compound & space group & system & measured & theory & remark & result \\
\hline
3R-NbSe2 & R3m, #160 & isolated sheet, 1 layer & NbSe2 (P63/mmc): work function 5.9 eV & PBE+D3(BJ) & - & electron work function 5.51 eV \\
Cd3Hg3S3TeSe2 & P31m, #157 & - & - & DFT-PBE & - & mass density 6.250 g/cm3; mean NN distance 2.633 Å; cell length a 7.535 Å; cell length c 7.137 Å; Se–neighbour distance averaged over the 4 closest atoms 2.685 Å; Te–neighbour distance averaged over the 4 closest atoms 2.827 Å \\
Pd6GeSi2 & P31m, #157 & neutral Pd-site vacancy (4-fold site), 27-atom cell, from the pure elements & - & PET-MAD-S 1.6 (machine-learned potential) & - & E_form 1.32 eV \\
D019 MgCd3 & P63/mmc & (0001) surface, 10.1 Å film & - & DFT-PBE & - & surface formation energy 0.35 J/m2 \\
WO3 & Pm-3m, #221 & neutral W-site vacancy, 32-atom cell & - & DFT-PBEsol & - & average outward movement of the atoms coordinating the defect site 0.026 Å; maximum host-atom displacement 0.026 Å \\
V2AlC MAX phase & P63/mmc, #194 & (10-10) surface, 7.6 Å film & - & DFT-PBE & - & surface formation energy 3.06 J/m2 \\
ZrTi2N3 & P-3m1 & (10-10) surface, 8.0 Å film & - & DFT-PBEsol & - & density of states N(E) averaged over approximately EF ± 0.2 eV 0.540 states/eV per atom \\
trigonal Te & P3121, #152 & (0001) surface, 5.9 Å film & Te (P3121): electron affinity 4.6 eV & DFT-PBE & - & E_vac − E_CBM 5.09 eV \\
ordered Zr0.5Ti0.5O2 & C2/m, #12 & (100) surface, 18.2 Å film & - & DFT-PBEsol & - & surface formation energy 0.88 J/m2 \\
VOBr & - & Cl-on-O substitution in a sheet, 25% Cl & - & rev-vdW-DF2 & doubtful & electron work function 5.07 eV \\
VTaC2 & - & (11-20) slab, about 9 Å thick ({110} on the underlying cubic axes), with W for the outermost V & - & DFT-r2SCAN & - & electron work function 4.46 eV \\
In2AlPSb2 & Imm2, #44 & - & - & DFT-PBEsol & - & cell length a 4.337 Å; cell parameter along the b axis 4.380 Å; cell length c 18.41 Å; mass density 5.045 g/cm3; mean NN distance 2.619 Å; smallest interatomic separation 2.468 Å \\
NiSn & Pnma & (010) surface, 9.5 Å film & - & SevenNet-l3i5 (machine-learned potential) & - & surface formation energy 1.09 J/m2 \\
Cu & - & (110) surface, 8.8 Å film & bulk Cu (Fm-3m): band gap 0 eV (a metal, no gap) & DFT-PBEsol & - & computed bandgap energy 0.00 eV \\
O1-CoO2 & P-3m1 & sheet, 3 layers & - & rev-vdW-DF2 & - & density of states N(E) averaged over approximately EF ± 0.2 eV 0.862 states/eV per atom; spin polarisation in the vicinity of the Fermi level -51.26 %; largest atomic spin magnetic moment 0.631 μ_B \\
K2AgTaS4 & Fddd, #70 & (010) surface, 10.1 Å film & - & PET-OMat-S (machine-learned potential) & - & surface formation energy 0.20 J/m2 \\
cubic CdF2 & - & (111) surface, 12.7 Å film & CdF2 (Fm-3m): ionisation energy 11.7 eV (photoemission threshold, UPS) & DFT-r2SCAN & - & ionization potential (IP) 8.60 eV \\
MnP-type PtSi & - & (010) surface, 9.0 Å film & - & DFT-r2SCAN & - & density of states N(E) averaged over approximately EF ± 0.4 eV 0.335 states/eV per atom \\
delafossite PtCoO2 & - & - & - & DFT-PBEsol & doubtful & density of states N(E) averaged over approximately EF ± 0.2 eV 0.148 states/eV per atom \\
BaSrTiHfO6 & I-4 & - & - & DFT-r2SCAN & doubtful & me* 0.74 m_0 \\
InScAl2O6 & P21/c & (010) surface, 5.1 Å film & - & PBE0 & - & E_vac − E_CBM 3.08 eV \\
HfTa4NbC6 & P2/m, #10 & - & - & DFT-PBEsol & - & density of states N(E) averaged over approximately EF ± 0.4 eV 0.302 states/eV per atom \\
Sr2TiSnO6 & Fm-3m, #225 & - & - & PBE+U & - & me* 0.49 m_0 \\
Cd8Zn3HgS2Se10 & P1, #1 & - & - & PET-OMat-S+D3(BJ) (machine-learned potential) & - & transverse wave speed cT in a polycrystalline solid 1.716 km s⁻¹; θD from elastic constants 192.7 K \\
Sn2PbGeSi8 & Cm, #8 & - & - & DFT-PBE & doubtful: it includes the strain energy of another functional's geometry & ΔHf 0.20 eV/atom \\
ZrNbCN & P4/mmm & - & - & DFT-PBEsol & - & density of states N(E) averaged over approximately EF ± 0.4 eV 0.361 states/eV per atom \\
PtNiSi2 & Pmn21, #31 & (100) surface, 5.2 Å film & - & DFT-PBEsol & - & surface formation energy 1.85 J/m2 \\
ordered Mg0.75Cd0.25O & Pm-3m, #221 & - & - & PBE+D4 & doubtful: it includes the strain energy of another functional's geometry & energy of mixing ΔE_mix (reference states: MgO and CdO, both in space group Fm-3m) 126.3 meV atom⁻¹ \\
InSn & Pm-3m, #221 & - & - & DFT-PBEsol & - & cell length a 3.734 Å \\
ordered Sn0.25Ge0.75Se0.5Te0.5 & P1, #1 & neutral Te-site vacancy (next to 5 Ge and 1 Sn), 32-atom cell & - & DFT-HSE06 & - & largest atomic spin magnetic moment 0.000 μ_B \\
ordered CdS0.25Se0.5Te0.25 & Pm, #6 & under +2.25% of biaxial strain in the (010) plane ({11-20} on the underlying hexagonal axes) & - & DFT-PBEsol & - & cell length a 7.214 Å; cell parameter along the b axis 4.230 Å; cell length c 7.662 Å \\
8H-ZnS & P63mc, #186 & Te-on-S substitution (site 1 of 4), 1 in 24 & undoped ZnS (8H, P63mc): band gap 3.83 eV & DFT (LDA) & - & computed largest gap near EF 1.391 eV; computed energy gap between occupied and unoccupied states 1.391 eV \\